Simulation summary

tetragonal MgIr2CoC (magnesium iridium cobalt carbide) [P4/mmm]; rev-vdW-DF2; average volume per atom 12.6 Å³/atom
orthorhombic CoFeBi2O8 (cobalt iron bismuth oxide) [Cmmm], pressurized to 3 GPa; r2SCAN; electronic density of states near the Fermi level (within about 0.4 eV) 0.202 states/eV per atom; DOS spin polarization near EF -11.06 %; largest local magnetic moment (spin contribution) 2.198 μB
triclinic AlFTe [P-1]; PET-MAD-S 1.6+D3(BJ) (machine-learned potential); bulk modulus B0 22 GPa
Bi3NbO7 [C2221], +0.8% biaxial strain in the (010) plane; r2SCAN; elastic strain energy 1.140 meV/atom; avg. in-plane stress (+ = tension) 1.724 GPa
monoclinic Ca2CrVO6 (calcium chromium vanadium oxide) [C2/m]; MACE-MPA-0+D3(BJ) (machine-learned potential); average volume per atom 11.0 Å³/atom
M'-lutetium tantalate [P2/c], +2% equibiaxial strain in (100); r2SCAN; directionally averaged hole effective mass (harmonic mean) 1.454 m_0; elastic strain energy 6.590 meV/atom; avg. in-plane stress (+ = tension) 4.108 GPa
B2 CoGa [Pm-3m], pressurized to 10 GPa; r2SCAN; electronic density of states near the Fermi level (within about 0.2 eV) 0.573 states/eV per atom; avg. Fermi velocity vF 2.790 10⁵ m/s
orthorhombic Ag3BiSe4 (silver bismuth selenide) [Fmm2]; SevenNet-0 (machine-learned potential); average volume per atom 29.4 Å³/atom
hexagonal Mg-Zn-Ga compound MgZnGa [P6_3/mmc]; PET-OMat-S (machine-learned potential); elastic constant C44 9.97 GPa; ν (Hill average) 0.371; longitudinal sound velocity vl (polycrystalline) 3.703 km/s; isotropic aggregate VS 1.677 km/s; Debye temperature from elastic wave velocities 214.6 K
trigonal copper(I) phosphate [P-3m1]; r2SCAN+D3(BJ) (remark: doubtful); directionally averaged hole effective mass (harmonic mean) 2.544 m_0
orthorhombic Li6TaBiO8 (lithium tantalum bismuth oxide) [Fmm2], uniaxially strained by -2% along [010]; r2SCAN+SOC; effective mass of electrons 1.11 m_0
hexagonal TiCoGe (titanium cobalt germanide) [P6_3/mmc]; HSE06 (remark: without LO-TO splitting); highest-frequency Γ mode without LO–TO splitting 380 cm-1
monoclinic GaBiS (gallium bismuth sulfide) [C2/m], +1% equibiaxial strain in (100); r2SCAN+D3(BJ); theoretical energy band gap 0.34 eV
monoclinic Ti3V2N4 (titanium vanadium nitride) [C2/m], pressurized to 12 GPa; HSE06; theoretical energy band gap 0.00 eV
NiAs-type barium oxide; HSE06; average volume per atom 20.4 Å³/atom
rhombohedral MgO8S2Sr [R-3]; r2SCAN; effective mass of electrons 0.49 m_0
tetragonal Rb4HfS4 (rubidium hafnium sulfide) [I-42m]; PBEsol; average volume per atom 44.0 Å³/atom
orthorhombic BrH3Sn [Cmc2_1]; r2SCAN+D3(BJ); directionally averaged hole effective mass (harmonic mean) 1.231 m_0
hexagonal Ru-Pt compound Ru9Pt [P-6m2]; PET-OMat-S (machine-learned potential); elastic constant C44 125.1 GPa; ν (Hill average) 0.274; longitudinal sound velocity vl (polycrystalline) 6.126 km/s; isotropic aggregate VS 3.420 km/s; Debye temperature from elastic wave velocities 470.7 K
rhombohedral As3Ga4InN2 [R3m]; PET-OMat-S (machine-learned potential); lowest optical-branch frequency at the BZ center (negative for an imaginary mode) 28.07 cm-1
hexagonal VNbGe2 (vanadium niobium germanide) [P-6m2], pressurized to 5 GPa; r2SCAN; R at 589 nm 47.10 %; n at 589 nm 3.242; optical constant k at λ = 589 nm 2.554; n at 193 nm 2.236; optical constant k at λ = 193 nm 2.544
trigonal Mg-Rh-Pt compound Mg6Rh2Pt [P-3m1], -1% equibiaxial strain in (0001); r2SCAN; relative change in the (0001) interplanar spacing 0.645 %
high-temperature hexagonal barium aluminate, uniaxially strained by +2.4% along [0001]; HSE06; average volume per atom 15.1 Å³/atom; vs measured: unstrained BaAl2O4 (P6322): volume = 14.82 Å³/atom (diffraction)
B1 magnesium telluride, uniaxially strained by -0.5% along [001]; M11; theoretical energy band gap 5.87 eV; vs measured: unstrained MgTe (phase not stated): band gap = 3.5 eV (approximate value)
hexagonal Nb3Si2Sn2V [P-6m2]; r2SCAN; average volume per atom 18.5 Å³/atom
PtPdGeSi [Pm], -1% uniaxial strain along [001]; PBEsol; average volume per atom 15.3 Å³/atom
PbTe [P63/mmc]; PBEsol; R at 589 nm 62.92 %; n at 589 nm 4.921; optical constant k at λ = 589 nm 4.246; n at 193 nm 0.535; optical constant k at λ = 193 nm 1.927; vs measured: PbTe (Fm-3m): refractive index = 5.8
trigonal C4HfSiZr2 [P3m1], pressurized to 5 GPa; r2SCAN; average volume per atom 14.4 Å³/atom
MnCo2Mg3 [P4/mmm], on the lattice of MnCo2Tl3; SevenNet-0 (machine-learned potential); G_Hill 19.34 GPa; modulus of elasticity (Hill average) 44.16 GPa; elastic constant C11 24.64 GPa; elastic constant C12 10.26 GPa; elastic constant C13 21.40 GPa; elastic constant C33 61.59 GPa
monoclinic Mo3AgO8 (molybdenum silver oxide) [C2/m]; r2SCAN (remark: doubtful: it includes the strain energy of another functional's geometry); ΔEf -1.79 eV per atom
trigonal HgMg3S3Te [P3m1]; r2SCAN; elastic constant C33 82.46 GPa; elastic constant C44 13.79 GPa; ν (Hill average) 0.355; longitudinal sound velocity vl (polycrystalline) 4.324 km/s; isotropic aggregate VS 2.052 km/s; Debye temperature from elastic wave velocities 232.0 K
Ni3Sn [Fm-3m], at 16 GPa; sX-LDA; electronic density of states near the Fermi level (within about 0.2 eV) 0.364 states/eV per atom; avg. Fermi velocity vF 8.995 10⁵ m/s